First-principles data

We ran HSE06 on As₂STe₂ (R3̄m) and found that its computed least direct gap is 1.07 eV.
In experiments on Ag2BaS4Sn (I222), the band gap is 1.77 eV (powder, UV-Vis-NIR diffuse reflectance). We ran HSE06 on Ag₂BaS₄Sn (I222) and found that its computed least direct gap is 1.87 eV and its computed band gap with spin-orbit coupling is 1.32 eV.
We ran HSE06 on Ca3Ga2O6 (P21/c) and found that its computed least direct gap is 4.79 eV.
We ran r²SCANh on Hf₂N₄Th (Cmcm) and found that its computed least direct gap is 0.98 eV, its density is 11.55 g/cm³ and its energy above competing phases is -38 meV/atom.
When Li₃N₂Y (Ia3̄) is calculated with HSE06, the computed least direct gap is 3.32 eV and the computed band gap with spin-orbit coupling is 3.01 eV.
We ran r²SCAN+rVV10 on La₃O₃Se (R3̄) and found that its computed least direct gap is 0.47 eV and its computed band gap with spin-orbit coupling is 0.27 eV.
We ran HSE06 on As₃CsHf₂O₁₂ (R3̄c) and found that its computed least direct gap is 6.54 eV.
When Sc11Ga20OsO48 (P1) is calculated with HSE06, the computed least direct gap is 2.99 eV.
When TiNb2O6 (P321) is calculated with HSE06, the computed least direct gap is 0.35 eV.
We ran r²SCAN on Al₂MgN₄Si (I4̄2m) and found that its computed least direct gap is 4.04 eV.
When CdO₅Ti₂ (Cmcm) is calculated with r²SCAN, the computed least direct gap is 3.16 eV.
When BCu₂GaSe₄ (I4̄) is calculated with HSE06, the computed least direct gap is 2.17 eV and the computed band gap with spin-orbit coupling is 2.11 eV.